Formula  Symmetry  Theory  Remark  Isotropic modulus of rigidity [GPa]  Polycrystalline Young's modulus E [GPa]  Isotropic Poisson ratio ν  Single-crystal elastic constant C11 [GPa]  Single-crystal elastic constant C12 [GPa]  Single-crystal elastic constant C13 [GPa]  lab value
diamond-cubic Ge  Fd-3m  r2SCANh  -  58.1  139  0.192  132  46.2  46.2  shear modulus 56.6 GPa (diamond, isotropic polycrystal average), Young's modulus 133 GPa (polycrystal, 298 K), Poisson's ratio 0.27 (298 K), C11 128.35 GPa (single crystal, 298 K), C12 48.3 GPa (single crystal, 298 K, adiabatic)
orthorhombic FeSe$_2$  -  optB88-vdW  -  90.4  216  0.195  216  44.7  82.4  -
CePO$_4$  P2$_1$/c, No. 14  PBE0  -  54.3  141  0.297  250  74.1  73.6  shear modulus 58 GPa (polycrystal), Young's modulus 150 GPa (polycrystal)
perovskite KZnF3  Pm-3m  revTPSS  -  37.2  95.9  0.289  135  46.1  46.1  shear modulus 39.2 GPa (Voigt average of measured elastic constants), Poisson's ratio 0.289 (perovskite, 295 K, Hill average of measured single-crystal constants, ultrasonic pulse), C11 134.5 GPa, C12 52.7 GPa
rutile SnO$_2$  -  vdW-DF2  -  76.8  197  0.282  186  126  107  shear modulus 101.8 GPa (cassiterite (rutile structure), 298 K, isotropic average), Young's modulus 233 GPa, Poisson's ratio 0.291 (polycrystal, 293 K), C11 261.7 GPa (single crystal), C12 177 GPa (single crystal, ultrasonic pulse superposition), C13 156 GPa (single crystal, ultrasonic pulse superposition)
Mo$_2$BC  Cmcm, No. 63  optB88-vdW  -  178  449  0.261  516  206  212  Young's modulus 460 GPa (orthorhombic)
CaRbF$_3$  Pm$\bar{3}$m, No. 221  PBE0  -  28.2  71.4  0.266  109  21.7  21.7  shear modulus 27.28 GPa (perovskite, 298 K, Hill average of measured single-crystal constants, ultrasonic pulse), Poisson's ratio 0.27 (perovskite, 298 K, Hill average of measured single-crystal constants, ultrasonic pulse)
zircon-type LuPO$_4$  -  GGA-PBE  -  67.2  174  0.294  254  28.3  97.2  shear modulus 73.3 GPa (Hill average of elastic constants measured by Brillouin scattering), Young's modulus 192.1 GPa (Hill average of elastic constants measured by Brillouin scattering), Poisson's ratio 0.31 (Hill average of elastic constants measured by Brillouin scattering), C11 320 GPa (Brillouin scattering), C12 36 GPa (Brillouin scattering), C13 115 GPa (Brillouin scattering)
kagome Bi$_5$Ti$_3$Cs  -  vdW-DF-cx  -  18.2  45.7  0.257  91.5  38.6  15.2  -
cubic Sc$_2$O$_3$  -  r2SCANh  -  89.5  231  0.293  295  132  132  shear modulus 90 GPa (cubic, 293 K), Young's modulus 221 GPa, Poisson's ratio 0.288 (polycrystal, 99.8% dense, ultrasonic pulse-echo)
Ni  -  GGA-PBE  -  96.1  248  0.292  280  159  159  shear modulus 77 GPa (annealed), Young's modulus 200 GPa (fcc, 298 K), Poisson's ratio 0.309 (polycrystal, static optical interferometry), C11 245 GPa (single crystal, 300 K), C12 155 GPa (single crystal, mean of published measurements)
tetragonal Mo$_2$N  -  OFR2  -  91.8  251  0.369  564  161  257  Mo2N (fcc, Fm-3m): Young's modulus 401 GPa (film, nanoindentation)
delta-MoN  P6$_3$mc, No. 186  BEEF-vdW  -  202  501  0.239  514  177  209  shear modulus 190 GPa (ultrasonic sound velocities)
BeTe  F-43m  vdW-DF3-opt2  -  40.6  99.0  0.219  98.1  39.1  39.1  BeTe (F-43m): C11 89 GPa (film, Raman frequencies of folded acoustic phonons)
hcp Ho  -  LDA  -  28.1  70.4  0.253  83.6  25.0  28.7  shear modulus 26 GPa (polycrystal, 298 K), Young's modulus 65.2 GPa (hcp, 300 K), Poisson's ratio 0.231 (298 K), C11 76.5 GPa (hexagonal, single crystal, 298 K), C12 25.6 GPa (single crystal), C13 20.72 GPa (α, hcp, single crystal, 300 K, adiabatic)
inyoite (CaB$_3$O$_3$(OH)$_5$·4H$_2$O)  -  RPBE  it relaxed far from the starting structure  9.83  23.0  0.171  35.8  3.9  6.1  -